DFT results

Fe$_{4}$Co$_{3}$Pt (Cmmm, #65) by EAM (force field) -> average volume per atom 11.4 Å³ per atom
WMoS2Se2 (P-6m2), -1% biaxial strain in the (0001) plane by DFT-LDA -> calculated band-gap energy 0.78 eV [experimental value: WMoS2Se2 (alloy, P63/mmc): optical gap = 1.74 eV (nanostructure, UV-Vis absorbance)]
SrCaTa$_{2}$O$_{6}$ (I$\bar{4}$2m, #121) by DFT (PBEsol) -> mass density 7.703 g/cm³, average nearest-neighbor distance ⟨d$_{NN}$⟩ 2.127 Å, unit-cell edge length a 5.595 Å, lattice constant c 8.065 Å, average Ta-site bond length (6 nearest neighbors) 2.016 Å
TaZrN (P4/nmm, #129) by DFT (PBE) -> density of states within about 0.2 eV of the Fermi energy 0.672 states/eV per atom
tetragonal BaTiO3 (P4mm), -1% biaxial strain in the (001) plane by GW (G0W0@PBE) -> calculated band-gap energy 3.42 eV [experimental value: unstrained BaTiO3 (tetragonal, P4mm): band gap = 3.3 eV]
Ta$_{2}$W (Fmmm, #69), -0.75% uniaxial strain parallel to [100] by DFT (PBEsol) -> longest W–neighbour distance in the first coordination sphere 2.812 Å, average transverse strain 0.285 %
Lu$_{2}$TaNbO$_{8}$ (Immm, #71), -1.2% uniaxial strain parallel to [001] by DFT (PBEsol) -> hole effective mass (harmonic mean over directions) 1.435 m_e, strain energy 1.958 meV per atom, longitudinal stress in uniaxial tension (+) or compression (−) -3.889 GPa
Bi$_{5}$SbSe$_{9}$, sheet by DFT (PBE) -> E$_{vac}$ − E$_{CBM}$ 5.07 eV
AgCuIn (P3m1) by DFT (PBE) -> mass density 8.968 g/cm³, average nearest-neighbor distance ⟨d$_{NN}$⟩ 2.754 Å, unit-cell edge length a 4.562 Å, lattice constant c 2.941 Å, average Ag-site bond length (11 nearest neighbors) 2.956 Å
HfTi$_{3}$Si$_{4}$ (Pm, #6) by DFT-LDA -> density of states within about 0.2 eV of the Fermi energy 0.284 states/eV per atom
PbZnTe2 (P-6m2), at 2 GPa by PET-OMat-S+D3(BJ) (machine-learned potential) -> average volume per atom 33.0 Å³ per atom
Co$_{2}$NiPtGe$_{2}$Si$_{2}$ (I4mm, #107) by MACE-MPA-0 (machine-learned potential) -> formation enthalpy -0.28 eV per atom
Li$_{5}$PS$_{4}$Cl$_{2}$ (Amm2, #38), +0.75% uniaxial strain parallel to [010] by DFT (PBE) -> calculated minimum direct band gap 2.796 eV
Ru$_{2}$Au$_{2}$CdGe (P$\bar{6}$m2, #187) by DFT (PBE) -> formation enthalpy 0.27 eV per atom
TiTaNbRu$_{9}$ (P4mm, #99), same cell size and shape as TiTaNbCo$_{9}$ by DFT (r2SCAN) -> density of states within about 0.4 eV of the Fermi energy 0.806 states/eV per atom
Cd$_{3}$Hg$_{2}$Zn$_{2}$Te$_{7}$ (R3m, #160), +2.25% isotropic strain within the (0001) plane by Stillinger-Weber (force field) -> strain energy 8.411 meV per atom, avg. in-plane stress (+ = tension) 1.822 GPa